* rock-salt LiBr, 6 GPa: r²SCAN mean atomic volume 17.5 Å³/atom; vs expt.: LiBr (Fm-3m) at ambient pressure: volume = 20.81 Å³/atom (diffraction)